We ran rSCAN on Si₂Mo₂CN [Cmmm, No. 65] (remark: doubtful: it includes the strain energy of another functional's geometry) and found that its formation energy is 0.5 eV per atom.
When VSrAs₂ [P2₁/c, No. 14] is calculated with PET-OMat-S (machine-learned potential), the formation energy is -0.6 eV per atom.
We ran PBE+D3(BJ) on WNbSe₄ [P6̄m2, No. 187] and found that its formation energy is -0.7 eV per atom.
When Ga₂Fe₃V₃C₂ [P4̄m2, No. 115] is calculated with DFT (PBE), the formation energy is -0.2 eV per atom.
We ran PET-MAD-S 1.6 (machine-learned potential) on AgIr₈La₃ [R3m, No. 160] and found that its formation energy is -0.5 eV per atom.
When Hg₂BrI [I4mm, No. 107] is calculated with SevenNet-0 (machine-learned potential), the formation energy is -0.4 eV per atom.
When PbCoAg₂ [Fm3̄m, No. 225] is calculated with PET-OMat-S (machine-learned potential) (remark: not the ground state), the formation energy is 0.5 eV per atom.
We ran SCAN on CdPbTe₂ [P6̄m2, No. 187] (remark: doubtful: it includes the strain energy of another functional's geometry) and found that its formation energy is -0.2 eV per atom.
We ran PBE+U on Pt₃GdGe [P4/nmm, No. 129] and found that its formation energy is -0.9 eV per atom.
When a 2D sheet of GeBiSbTe₄ is calculated with optB88-vdW, the formation energy is -0.1 eV per atom.
When CdSc2O4 [Fd-3m] is calculated with DFT (PBEsol) (remark: doubtful: it includes the strain energy of another functional's geometry), the formation energy is -2.9 eV per atom.
When 3C-carborundum [F4̄3m, No. 216] is calculated with DFT-LDA (remark: doubtful: it includes the strain energy of another functional's geometry), the formation energy is -0.3 eV per atom. Measurements on it find a formation enthalpy of -65.3 kJ/mol (β, cubic, 298 K).
We ran PET-MAD-S 1.6 (machine-learned potential) on InSc₅N₆ [P4/mmm, No. 123] and found that its formation energy is -1.8 eV per atom.
We ran DFT (PBEsol) on InMgB₂C₂ [Pmm2, No. 25] and found that its formation energy is 0.3 eV per atom.
When Sn2SbNbO6 [P4/mmm] is calculated with DFT (PBE), the formation energy is -1.5 eV per atom.
When TiNbSr₂O₆ [I4/m, No. 87] is calculated with r2SCAN meta-GGA, the formation energy is -3.3 eV per atom.
We ran MACE-MPA-0 (machine-learned potential) on Zn₂CdTe₃ [Imm2, No. 44] and found that its formation energy is -0.5 eV per atom.
When V2RhO5 [Cmcm] is calculated with PBE+U, the formation energy is -2.0 eV per atom.
When TaScSbP [P6̄m2, No. 187] is calculated with DFT (PBEsol), the formation energy is -0.8 eV per atom.
We ran PET-OMAD-S (machine-learned potential) on AgBGe [P6₃/mmc, No. 194] and found that its formation energy is 0.6 eV per atom.
We ran DFT (PBE) on AuScGe [P6₃mc, No. 186] and found that its formation energy is -0.7 eV per atom.
We ran DFT-LDA on α-molybdic oxide and found that its formation energy is -2.1 eV per atom. When it is measured, the formation enthalpy is -745.3 kJ/mol, or -1.931 eV/atom (298 K, Kubaschewski thermochemical tables).
We ran r2SCAN meta-GGA on SnGeTe₂ [R3̄m, No. 166] and found that its formation energy is -0.1 eV per atom.
When LiAlVP3 [Ama2] is calculated with PET-MAD-S 1.6 (machine-learned potential) (remark: doubtful: it relaxed to a cell whose proportions differ from the given one's by over 8%), the formation energy is -0.4 eV per atom.